We ran PBE on Ti3CN2 (space group P-3m1) and found that its density of states within about 0.4 eV of the Fermi energy is 0.372 states/eV per atom.
When alpha-Ti3O5 is calculated with PBE, the computed band-gap energy is 0.00 eV. In the lab, Ti3O5 (C2/m) shows a band gap of 0.14 eV.
When an isolated sheet of In2TeSe (space group Pmn21) (1L) is calculated with rev-vdW-DF2, the enthalpy of formation is -0.33 eV atom⁻¹.
We ran WC on a sheet of HfTiS2Se2 (space group Pm) (1 layer) (remark: doubtful) and found that its density of states within about 0.2 eV of the Fermi energy is 0.100 states/eV per atom.
We ran PBE on the CuAl6 (100) surface (space group C2/m) (film thickness 8.9 Å) and found that its electron work function is 4.17 eV.
We ran LDA on a (100)-oriented film of SrCdGeTe4 (≈13-Å-thick layer, indices in the ordered crystal's lattice basis) and found that its ionization energy is 5.54 eV.
When Sc4In3N7 (space group R-3m) is calculated with MACE-MPA-0 (machine-learned potential), the enthalpy of formation is -0.98 eV atom⁻¹.
We ran PBE+D3(BJ) on a neutral missing S atom (v_S) (next to 3 Mo) in TiMoS4 (space group P-6m2) (supercell size: 24 atoms) and found that its mean outward displacement of first-shell atoms from the defect site is -0.016 Å and its maximum change in position of a host atom is 0.078 Å.
We ran PBE on the (010) surface of Fe2Co (space group Fmmm) (10.1 Å film) and found that its net magnetization is 2.35 μB/atom.
We ran PBEsol on Li5In4 (space group P-3m1) and found that its average volume per atom is 18.8 A^3/atom.
When iridarsenite (IrAs2) is calculated with r²SCAN, the average volume per atom is 17.7 A^3/atom. When IrAs2 (P21/c) is measured, the volume is 17.34 Å³/atom (diffraction).
When the Zn5SSe4 (11-20) surface (space group R3m) (film thickness 4.0 Å) is calculated with PET-OMat-S (machine-learned potential), the E_surf is 0.24 J/m^2.
When the Y2TeO6 (10-11) surface (space group R-3) (film thickness 14.7 Å) is calculated with HSE06@PBE, the computed minimum vertical band gap is 4.796 eV.
We ran PBE+D3(BJ) on a (100)-oriented film of BaHCl (thickness ≈ 9 Å, Ca substituted for the outermost Ba) and found that its ionization energy is 6.02 eV.
When the VPdNi (110) surface (space group Imm2) (film thickness 6.5 Å) is calculated with PBE, the density of states within about 0.2 eV of the Fermi energy is 1.024 states/eV per atom.
We ran HSE06@PBE on the Al3Ga3As4Sb2 (010) surface (space group Cm) (film thickness 18.8 Å) and found that its electron affinity χ is 3.83 eV.
We ran SevenNet-l3i5 (machine-learned potential) on the (100) surface of FeTeS (space group Pmn21) (3.6 Å film) and found that its E_surf is 0.44 J/m^2.
We ran r2SCAN+D3(BJ) on an isolated sheet of InTe (space group R3m) (1L) and found that its ionization energy is 5.72 eV.
We ran PBEsol on a substitutional Sb impurity at the Ca site (Sb_Ca) in CaCuO2 (space group P4/mmm) (sublattice concentration 1/8) and found that its density of states within about 0.4 eV of the Fermi energy is 0.175 states/eV per atom.
When the (11-20) surface of Nb4C3 (space group R-3m) (6.2 Å film) is calculated with r²SCAN, the density of states within about 0.2 eV of the Fermi energy is 0.558 states/eV per atom.
We ran PBE on In3PAsSb (space group Imm2) and found that its lowest zone-center optical phonon frequency (negative if imaginary) is 42.59 1/cm.
When the (10-10) surface of TaMoN2 (space group P-3m1) (7.5 Å film) is calculated with PBE, the density of states within about 0.2 eV of the Fermi energy is 0.455 states/eV per atom.
When Cu2Al3 (space group P-3m1) is calculated with r²SCAN, the density of states within about 0.4 eV of the Fermi energy is 0.248 states/eV per atom.
When a substitutional Sb impurity at the Ge site (Sb_Ge) (site 2 of 4) in Ge4STeSe2 (space group Pm) (sublattice concentration 1/16) is calculated with rVV10, the a-axis lattice constant is 4.610 Å, the length of lattice vector b is 3.958 Å, the cell length c is 11.33 Å, the mean distance between the dopant and the closest atom is 2.615 Å and the per-atom volume change ΔV/V_0 is 0.651 %.